DFT results

ditantalum nitride (P42/mnm, tetragonal) by r²SCAN -> net magnetic moment 0.00 μB/atom
tungsten phosphide (P42mc, tetragonal), (111)-oriented surface by r²SCAN -> surface energy 2.02 J/m2
La3Al2I4 (P21/m) by r²SCAN -> largest atomic moment 0.41 μB, magnetisation 0.05 T, size of the spin polarisation at Fermi level 12 %
Au5Cu9 (R-3m, rhombohedral) by G0W0@r²SCAN -> lifetime of electrons at 2 eV by G0W0 13.0 fs, inelastic mean free path of electrons at 2 eV by G0W0 12.4 nm, inelastic mean free path of electrons at 5 eV by G0W0 2.1 nm, lifetime of holes at 2 eV by G0W0 18.1 fs, inelastic mean free path of holes at 2 eV by G0W0 1.3 nm
VTiO3 (R-3, rhombohedral), gap: own, wavelength: 589, thickness: 500 by r²SCAN+U with independent particles and r²SCAN+U's gap -> spread of the onset of absorption between polarisations 0.00 eV, absorption coefficient at 589 nm 32.98 per μm, limiting solar efficiency of a film 500 nm thick 23.5 %, electronic permittivity by independent particles 9.43
Cd4Mg2YNaTe8 (P-3m1, trigonal) by r²SCAN -> formation energy -0.92 eV/atom
V3FeO8 (Amm2, orthorhombic) by derived from displacements and Berry phases for the dielectric response (r²SCAN+U) -> mean frequency of the polar vibrations 270 cm⁻¹
TiZr2GeO8 (I-4, tetragonal) by r²SCAN+rVV10 -> density 5.66 g/cm³, energy above competing phases -3 meV/atom, cohesive energy 6.88 eV/atom
NbBa2TlO6 (Fm-3m, cubic) by HSE -> calculated band gap 3.82 eV
D019 Fe3Sn (P63/mmc), (10-10) surface by r²SCAN -> work function 4.52 eV
ZrAgIn (F-43m) by r²SCAN -> formation energy -0.15 eV/atom
PbZrS3 (Pnma), temperature: 600, bands: hse06, carriers: electrons, doping: 19 by strained cells' levels (r²SCAN, without spin-orbit coupling) -> electrons' deformation potential 1.6 eV
Cs4Te3S3 (P21, monoclinic), (100)-oriented surface by r²SCAN+rVV10 -> surface energy 0.25 J/m2
LiSr2InB4O10 (P21/c) by r²SCAN -> bulk modulus 92 GPa
NbZr2C3 (P63/mmc, hexagonal) by r²SCAN -> net magnetic moment 0.00 μB/atom
NbLaBa2O6 (P21/c, monoclinic) by r²SCAN -> volume 16.2 Å³/atom; vs experiment: NbLaBa2O6 (C2/m): volume = 15.61 Å³/atom (300 K, diffraction)